Computed values

MACE-MPA-0 (machine-learned potential) gives trigonal K2NaRhH6 (P-3m1, #164) an atomic volume of 16.6 Å³/atom. DFT (PBEsol) gives monoclinic Sc2SbS (C2/m, #12) an atomic volume of 20.4 Å³/atom. rVV10 predicts that rhombohedral SnHgSe2 (R3m, #160) has an atomic volume of 31.7 Å³/atom. Stillinger-Weber (force field) predicts that monoclinic ordered Hg0.5Cd0.5Se0.75Te0.25 (Pm, #6) ((100) in-plane biaxial strain of +1.5%) has an atomic volume of 29.9 Å³/atom. r2SCAN meta-GGA gives Pt8Sn (I4/mmm) an atomic volume of 15.7 Å³/atom. r2SCAN meta-GGA gives CuBC4N4 (P-43m) (-4.5% uniaxial strain along [001]) an atomic volume of 15.5 Å³/atom. vdW-DF-C09 gives monoclinic I2Br (C2, #5) an atomic volume of 36.5 Å³/atom. r2SCAN meta-GGA gives trigonal KGeAs (P3m1, #156) an atomic volume of 27.3 Å³/atom. BEEF-vdW predicts that cubic SrCaAuSb (F-43m, #216) has an atomic volume of 29.7 Å³/atom. DFT-LDA gives cubic YPdP (F-43m, #216) an atomic volume of 19.2 Å³/atom. rVV10 gives rhombohedral Sb2Se2Te (R-3m, #166) an atomic volume of 30.0 Å³/atom. When Sb2Se2Te (R3m) is measured, the volume is 28.79 Å³/atom (diffraction). DFT (PBEsol) predicts that Sb3GaN2As2 (Amm2) has an atomic volume of 19.4 Å³/atom. DFT (PBEsol) gives Ti2PtIn (P4/mmm) an atomic volume of 16.5 Å³/atom. DFT-LDA predicts that monoclinic AlGaSSe2 (Cm, #8) has an atomic volume of 21.3 Å³/atom. r2SCAN meta-GGA gives monoclinic TaAg (C2/m, #12) an atomic volume of 17.3 Å³/atom. TM gives orthorhombic ordered ScNbSn0.5Ge0.5 (Imma, #74) an atomic volume of 20.0 Å³/atom.